Computed values

- orthorhombic Ta2Ru3Co3 (Pmmm), +6.75% shear strain between [010] and [100]: r²SCAN+rVV10 calculated E_gap 0.00 eV
- orthorhombic LiNi3Cu3Ge (Amm2): AM05 volume 11.2 Å³/atom
- orthorhombic Cd3Sn5O8 (Fmm2): LAK calculated E_gap 0.00 eV
- rhombohedral Bi2Te3 (R-3m): MACE-MPA-0+D3(BJ) (machine-learned potential) VRH shear modulus G 18.29 GPa, aggregate Young's modulus Y (VRH) 47.61 GPa, elastic modulus C11 68.95 GPa, elastic modulus C12 23.73 GPa, elastic modulus C13 30.84 GPa, elastic modulus C33 52.44 GPa; vs experiment: shear modulus 18 GPa (polycrystal, 300 K, resonant ultrasound), Young's modulus 47 GPa (polycrystal, 300 K, resonant ultrasound), C11 68.47 GPa (single crystal, 300 K, sound velocity), C12 21.77 GPa (single crystal, 300 K), C13 27.04 GPa (single crystal, 300 K), C33 47.68 GPa (single crystal, 300 K)
- L12 Cu3Zn: DFT (PBEsol) volume 11.8 Å³/atom
- MgAg4Sb2 (R-3m): vdW-DF-C09 calculated E_gap 0.00 eV
- orthorhombic GaAlBN3 (C2221): MACE-MPA-0 (machine-learned potential) Debye temperature ΘD from the average sound velocity 842.5 K
- trigonal VSnSe4 (P3m1): PBE+D3(BJ) lattice parameter a 3.643 Å, unit cell dimension c 11.81 Å, mass density 5.942 g/cm3, avg. NN distance rNN 2.610 Å
- rhombohedral IrRhCo2 (R-3m): DFT (PBEsol) lattice parameter a 2.620 Å, unit cell dimension c 25.00 Å, mass density 13.84 g/cm3, avg. NN distance rNN 2.572 Å, shortest bond length from Rh to its first coordination sphere 2.570 Å, d_max from Rh to its first coordination shell 2.620 Å
- NiCl2, ultrathin sheet: DFT (PBEsol) avg. NN distance rNN 2.357 Å, thickness d from the bottommost to the topmost atom 2.581 Å, lattice parameter a 3.415 Å, mean bond length between the Cl site and its 3 nearest neighbours 2.357 Å
- NbS2Cl2 (C2/m): PBE+D3(BJ) volume 21.1 Å³/atom; vs experiment: volume 21.75 Å³/atom (diffraction)
- cubic perovskite SrFeO3: DFT (PBE) magnetization M 0.70 μB/atom; vs experiment: saturation moment per atom 0.7 μB (in a saturating field, 4 K, pulsed-field magnetization along [111])
- tetragonal Cd2SSe (P4/mmm): PW91 bulk modulus B0 68 GPa
- W4AlS8 (F-43m): r2SCAN meta-GGA calculated E_gap 0.00 eV
- rhombohedral HfWTi3C5 (R3m), +1% uniaxial strain along [0001]: DFT (PBEsol) lattice parameter a 3.079 Å, unit cell dimension c 38.24 Å, mass density 8.978 g/cm3, avg. NN distance rNN 2.175 Å, shortest bond length from C to its first coordination sphere 2.161 Å, d_max from C to its first coordination shell 2.277 Å
- Al4TiC4 (P-3m1): DFT (PBE) ΔEf -0.27 eV atom⁻¹
- orthorhombic Ta3TiSi8 (C222), -2.4% uniaxial strain along [010]: r2SCAN meta-GGA d_max from Si to its first coordination shell 3.212 Å, average transverse strain 0.841 %
- Mg2Zn3O5 (R3m), -3% uniaxial strain along [0001]: vdW-DF-cx mh* (harmonic average over directions) 0.799 m₀
- tetragonal Sr2HfSnO6 (P4/m): DFT (PBE) (remark: doubtful) electron effective mass m* 0.45 m₀
- hexagonal Au2Cu (P63/mmc): PET-OMAD-S (machine-learned potential) ΔEf 0.01 eV atom⁻¹
- MgZnCl4 (Cmmm): HSE06@PBE calculated E_gap 4.71 eV
- orthorhombic MgZnO2 (Pmc21), on the lattice of CdZnO2: DFT (PBEsol) bulk modulus B0 63 GPa
- α-GaN, +4.5% biaxial strain in the (0001) plane: Tersoff (force field) volume 12.1 Å³/atom; vs experiment: unstrained GaN (P63mc): volume 11.52 Å³/atom (diffraction)
- HfSSe, ultrathin sheet: HSE06 hybrid DFT calculated E_gap 1.42 eV